We ran PBEsol on the (110) face of Ba2Se3 (barium selenide) (I4_1md) (8.6 Å film) and found that its E_vac − E_CBM is 3.1 eV. When the (101) surface of Ni8Sb (I4/mmm) (12.9 Å film) is calculated with HSE12s, the calculated bandgap energy is 0.0 eV. We ran HSE06 on the (100) face of MgAg2TiS4 (magnesium silver titanium sulfide) (I-4) (5.6 Å film) and found that its ⟨d_NN⟩ is 2.318 angstrom, its separation of the film's two opposite outermost atomic planes is 4.379 angstrom and its smallest interatomic separation is 2.251 angstrom. We ran PBEsol on As at the Si position (5-fold site) in Ca2Zn4GeSi3 (C222) (1 in 9) and found that its substitutional energy is -0.4 eV. We ran r2SCAN+D3(BJ) on neutral interstitial Mg in intermetallic Mg14InSn (P4/mmm) (32-atom cell) and found that its density of states within about 0.4 eV of the Fermi energy is 0.372 states/eV per atom. When WMo3P6Sb2 (Cm) is calculated with GAM, the E_form is 0.0 eV/atom. We ran HSE06 on Ir at the Sn position in Ruddlesden-Popper barium orthostannate (I4/mmm) (1 in 5) (remark: doubtful) and found that its calculated width of the largest electronic gap close to E_F is 1.682 eV. We ran LDA (VWN) on Ni substituting for Sn in L12 Pt3Sn (Pm-3m) (1 in 8) (remark: doubtful) and found that its total magnetization of the cell is 1.679 μB. We ran RPA@r2SCAN on B5N4P (Imm2) and found that its E_form is -0.8 eV/atom. When As at the S position in CuAlSTe (I2_12_12_1) (1 in 8) is calculated with revTPSS (remark: doubtful: it includes the strain energy of another functional's geometry), the substitutional energy is 1.6 eV. We ran OFR2 on L21 MnCo2Al and found that its calculated bandgap energy is 0.0 eV. We ran r2SCAN on the (11-20) face of SrBiO3 (strontium bismuth oxide) (R-3) (9.1 Å film) and found that its E_vac − E_CBM is 4.2 eV. We ran r2SCAN+SOC on Ba2MgP2 (barium magnesium phosphide) (Cmc2_1) and found that its calculated E_g^dir is 1.444 eV. We ran PBEsol on FeTeO3F (P21/c) (remark: not the ground state) and found that its atomic volume is 13 Å^3/atom. In experiments on FeTeO3F (P21/c), the volume is 13.11 Å³/atom (293 K, diffraction). We ran PBEsol on Na at the Sn position in intermetallic Ti3Sn (Pm-3m) (1 in 8) and found that its substitutional energy is 3.7 eV. We ran r2SCAN+rVV10 on W3MoS4Te4 (Cm) and found that its E_form is -0.6 eV/atom. When intermetallic Ni7Li3Cu2 (Pmm2) is calculated with MACE-MPA-0 (machine-learned potential), the E_form is 0.0 eV/atom. When SnSi7 (P21/m) is calculated with mBEEF, the density of states within about 0.4 eV of the Fermi energy is 0.123 states/eV per atom. We ran HSEsol on intermetallic FePt3Ga(010) surface (C2/c) (21.7 Å film) and found that its work function is 5.3 eV. We ran PBEsol on a (0001)-oriented film of intermetallic Y3Co2 (about 12 Å thick, with Er for the outermost Y) and found that its net spin moment is 0.5 μ_B/atom. When a 2D form of Y2GeCl2 (R-3m) (1 layer) is calculated with r2SCAN+D3(BJ), the ionization potential is 4.4 eV. We ran r2SCAN on Ta substituting for Ti in Ti2NbMn3 (P4/mmm) (1 in 8) (remark: doubtful) and found that its cell length a is 3.031 angstrom, its c lattice constant is 9.135 angstrom, its mean distance between the dopant and its 14 nearest neighbours is 2.813 angstrom and its change in cell volume per atom is 0.055 %. We ran HSE12s on the (10-10) surface of Na6OTe2 (P-3m1) (5.9 Å film) and found that its calculated E_g^dir is 1.520 eV. We ran r2SCAN on Zr at the Ti position (8-fold site) in Ti5Si3O (P6_3/mcm) (3.33% Zr) and found that its density of states within about 0.4 eV of the Fermi energy is 0.511 states/eV per atom. We ran HISS on Mg3Pb3P2TeO14 (P321) and found that its calculated width of the largest electronic gap close to E_F is 5.362 eV and its calculated gap between the highest occupied and lowest unoccupied levels is 5.362 eV. In experiments on Mg3Pb3P2TeO14 (P321), the band gap is 4.96 eV (trigonal). When TlHgCl3 (thallium mercury chloride) (Pnma) is calculated with HSE06, the calculated width of the largest electronic gap close to E_F is 4.107 eV and the calculated gap between the highest occupied and lowest unoccupied levels is 4.107 eV. In experiments on TlHgCl3 (Pnma), the band gap is 2.74 eV (single crystal, 292 K, optical absorption edge). We ran optB86b-vdW+SOC on intermetallic CrCo2 (Cmcm) and found that its density of states within about 0.2 eV of the Fermi energy is 1.138 states/eV per atom. When intermetallic ZrRuIr2 (P4/mmm) is calculated with LDA, the density of states within about 0.4 eV of the Fermi energy is 0.982 states/eV per atom. We ran PBEsol on Sc5GeTe4(110) surface (I4/m) (12.9 Å film) and found that its work function is 3.4 eV. When TiSn4Se10 (titanium tin selenide) (C2/m) is calculated with HSE06+D3, the atomic volume is 26 Å^3/atom. When chalcopyrite CuBSe2(110) surface (5.6 Å film) is calculated with r2SCAN, the ionization potential is 5.5 eV. When intermetallic Pt3Ag5(110) surface (P4/mmm) (9.9 Å film) is calculated with HSE06 (remark: doubtful: it includes the strain energy of another functional's geometry), the E_surf is 1.2 J/m2.